crystal; space group; system; theory; result; experiment
Cs2S3; Cmc21; As substituting for S (7-fold site), 16.7% As; PBEsol; "lattice constant a 7.677 Å; lattice constant b 11.26 Å; mean distance from the doped site to its nearest neighbour 2.190 Å; change in volume per atom 5.115 %"; -
defect chalcopyrite MnGa₂S₄; -; -; PBE; "lattice constant a 5.481 Å; lattice constant c 10.47 Å"; a = 5.46 Å (single crystal, X-ray diffraction)
SnGeSSe; R3m; -; PBEsol; "lattice constant a 3.977 Å; lattice constant c 19.86 Å; density 5.537 g/cm³; mean distance to the nearest neighbour 2.728 Å; shortest distance between two atoms 2.704 Å"; -
Ti₂TaNbC₄; R3m; -; r2SCAN; "lattice constant a 3.121 Å; lattice constant c 30.49 Å"; -
hexagonal WC; P-6m2; -; PBEsol; "lattice constant a 2.901 Å; lattice constant c 2.830 Å"; a = 2.906, c = 2.838 Å (300 K, diffraction)
Ga₃AsSb₂; P3m1; -; PBE; "lattice constant a 4.293 Å; lattice constant c 10.51 Å; density 5.223 g/cm³; mean distance to the nearest neighbour 2.591 Å; shortest distance between two atoms 2.501 Å"; -
Ga3N2As; P3m1; S substituting for N (site 1 of 2), 1 in 8; r2SCAN; "lattice constant a 3.537 Å; lattice constant c 8.698 Å; mean distance from the doped site to its 4 nearest neighbours 2.401 Å; change in volume per atom 6.336 %"; -
In₃AlP₄; R3m; substitutional zinc on the aluminum site, 1 in 4; PBEsol; "lattice constant a 4.066 Å; lattice constant c 40.10 Å; mean distance from the doped site to its 4 nearest neighbours 2.406 Å; change in volume per atom -0.409 %"; -
WMo; Cmmm; -; PBE; "lattice constant a 3.175 Å; lattice constant b 4.501 Å; lattice constant c 4.476 Å; density 14.53 g/cm³; mean distance to the nearest neighbour 2.744 Å; shortest distance between two atoms 2.744 Å"; -
InGa3Se3S; P3m1; Sb substituting for Se (site 3 of 3), 1 in 12; PBE+D3(BJ); "lattice constant a 3.832 Å; lattice constant c 15.62 Å; mean distance from the doped site to its 3 nearest neighbours 2.582 Å; change in volume per atom 0.371 %"; -
W2MoSi6; C222; -; PBE; "lattice constant a 4.613 Å; lattice constant b 7.998 Å; lattice constant c 6.632 Å; density 8.580 g/cm³; mean distance to the nearest neighbour 2.572 Å; shortest distance between two atoms 2.565 Å"; -
W2Mo5; -; (0001) film, about 13 Å thick ({111} on the underlying cubic axes); PBEsol; "lattice constant a 4.430 Å; mean distance to the nearest neighbour 2.604 Å; height between the outermost atoms 11.24 Å"; -